formula	symmetry	case	experiment	method	remark	result
cubic GaGd$_{3}$C	Pm-3m, No. 221	-	-	HSE06 hybrid DFT	-	ΔE$_{f}$ -0.43 eV per atom
trigonal MoNbSe$_{3}$Te	P3m1, No. 156	-3% biaxial strain in the (0001) plane	-	rVV10	-	average volume per atom 22.3 Å3/atom
tetragonal AlCu$_{2}$BSe$_{4}$	I-4, No. 82	+1.5% uniaxial strain along [001]	-	r2SCAN meta-GGA	without LO-TO splitting	highest optical phonon frequency at Γ 536 cm⁻¹
tetragonal Pt$_{5}$LaP	P4/mmm, No. 123	-	-	PET-OMat-S (machine-learned potential)	-	ΔE$_{f}$ -0.67 eV per atom
Ru2Ga3	I4/mmm	+1.5% uniaxial strain along [100]	-	r2SCAN+D3(BJ)-ATM+SOC	-	density of electronic states g(E) within roughly 0.2 eV on either side of the Fermi level 0.342 states/eV per atom; elastic strain energy 2.217 meV per atom; uniaxial normal stress (compression negative) 3.424 GPa
BaSi4O9	C2	-	-	evGW@r2SCAN	-	calculated electronic band gap 7.77 eV
tetragonal GaMn$_{3}$	-	-	-	LAK	doubtful: it includes the strain energy of another functional's geometry	ΔE$_{f}$ -0.06 eV per atom
orthorhombic PbS$_{2}$	Pbcn, No. 60	-	-	DFT (PBEsol)	-	ΔE$_{f}$ -0.28 eV per atom
orthorhombic Ir$_{2}$Mn	Cmmm, No. 65	-	-	r2SCAN+rVV10	-	net magnetization 0.91 Bohr magnetons per atom
Zn5S2Se3	I-4m2	-	ZnS0.4Se0.6 (alloy, F-43m): band gap = 2.83 eV (film, optical transmittance)	optB88-vdW+U	-	calculated electronic band gap 1.84 eV
WMoPt2	Pmm2	-	-	sX-LDA	-	density of electronic states g(E) within roughly 0.2 eV on either side of the Fermi level 0.511 states/eV per atom; average band velocity magnitude at E$_{F}$ 5.514 10⁵ m/s
cubic Zr$_{3}$GeO$_{8}$	P-43m, No. 215	-	-	r2SCAN meta-GGA	-	ΔE$_{f}$ -3.28 eV per atom